Simulation summary

Calculations on AlB2 (aluminium diboride) [P6/mmm] (uniaxial strain ε = +1.2% along [11-20]) with MACE-MPA-0 (machine-learned potential) (remark: without LO-TO splitting) yield an ω_max(Γ) of 636 1/cm. In experiments on unstrained AlB2 (hexagonal AlB2-type, P6/mmm), the highest zone-centre phonon is 980 cm⁻¹ (Raman scattering).
With hybrid DFT (HSE06), we obtain for Cs2TeO4 (caesium tellurate) [I-42m] (using the Rb2TeO4 cell parameters) a theoretical smallest direct gap of 4.995 eV.
Calculations on BaCaW2O8 [I-4m2] (using the BaSrW2O8 cell parameters) with DFT (r2SCAN) yield a wavenumber of the lowest-lying optical phonon at the Brillouin zone centre (negative if imaginary) of -50.86 1/cm.
Calculations on CaLa2Pt3 [P4/mmm] with hybrid DFT (HSE06) yield an electronic DOS in a window of about ±0.4 eV centered on the Fermi energy of 0.425 states/eV per atom.
With MACE-MPA-0 (machine-learned potential), we obtain for IrB4 [R-3m] (remark: doubtful: it relaxed to a cell whose proportions differ from the given one's by over 8%) a c44 of 126.0 GPa, a polycrystalline Poisson's ratio ν (Hill average) of 0.307, a polycrystalline P-wave velocity of 7.165 km/s, an aggregate shear-wave velocity VS of 3.782 km/s and a Debye temperature ΘD from the average sound velocity of 622.1 K.
With rVV10, we obtain for CdI2-type zirconium(IV) telluride (uniaxial strain ε = +1% along [11-20]) a mean atomic volume of 31.5 A^3/atom.
With DFT (PBEsol), we obtain for NiPtSn2 [P-3m1] a bulk modulus K of 136 GPa.
With HLE16, we obtain for K2SrSnS4 [I-42m] a hole conductivity effective mass (directional harmonic mean) of 2.174 m0.
With SCAN+rVV10, we obtain for ScNi2P2 [P-3m1] a mean atomic volume of 14.2 A^3/atom.
With r2SCAN+SOC, we obtain for SrCaLa2Pt [P4/mmm] a mean atomic volume of 39.3 A^3/atom.
Calculations on Li2Ga2S3Se [C2] (sheared by +4.5% between the [001] and [010] axes) with DD-r2SCANH yield a theoretical smallest direct gap of 4.643 eV.
Calculations on HfIrCu [Cmcm] with r2SCAN+D3(BJ)-ATM yield an E_f of -0.66 eV/atom.
With hybrid DFT (HSE06), we obtain for NbCr3C4 [Pm-3m] a mean atomic volume of 9.7 A^3/atom.
With MACE-MPA-0 (machine-learned potential), we obtain for WMoPt2 [Pmm2] (remark: without LO-TO splitting) an ω_max(Γ) of 179 1/cm.
Calculations on In2AsBi [I-42d] with hybrid DFT (HSE06) yield an E_f of -0.19 eV/atom.
Calculations on GaAlNP [P3m1] (using the GaAlNAs cell parameters) with DFT (r2SCAN) (remark: without LO-TO splitting) yield an ω_max(Γ) of 686 1/cm.
Calculations on LiZn2GaO4 [I-42m] with SevenNet-l3i5 (machine-learned potential) yield a bulk modulus K of 107 GPa.
With hybrid DFT (HSE06), we obtain for rock-salt gallium(II) telluride [Fm-3m] a mean atomic volume of 25.2 A^3/atom. In the lab, GaTe (C2/m) shows a volume of 29.94 Å³/atom (diffraction).
With LDA+SOC, we obtain for Al2AsSb [P3m1] (+0.5% (0001) biaxial strain) a strain energy per atom of 0.503 meV/atom and an avg. in-plane stress (+ = tension) of 0.680 GPa.
Calculations on ScInTe3 [P21/m] with DFT (r2SCAN) (remark: without LO-TO splitting) yield an ω_max(Γ) of 246 1/cm.
Calculations on CsZnSbBrCl5 [P1] with hybrid DFT (HSE06) yield a theoretical electronic band gap of 4.14 eV.
With DFT (r2SCAN), we obtain for In2AlP3 [P-3m1] a ρph(300 K) in the ab plane of 72.87 μΩ cm, a c-axis electron-phonon resistivity at 300 K of 67.42 μΩ cm, a λe-ph of 1.319 and an electronic mean free path ℓ at 300 K of 2.061 nm.
With DFT (PBEsol), we obtain for Li2MgGeS4 [I-4] a total (electronic + ionic) dielectric constant of 7.1.
Calculations on Ga4Sb3P [P-43m] with rev-vdW-DF2 yield an electronic DOS in a window of about ±0.4 eV centered on the Fermi energy of 0.069 states/eV per atom.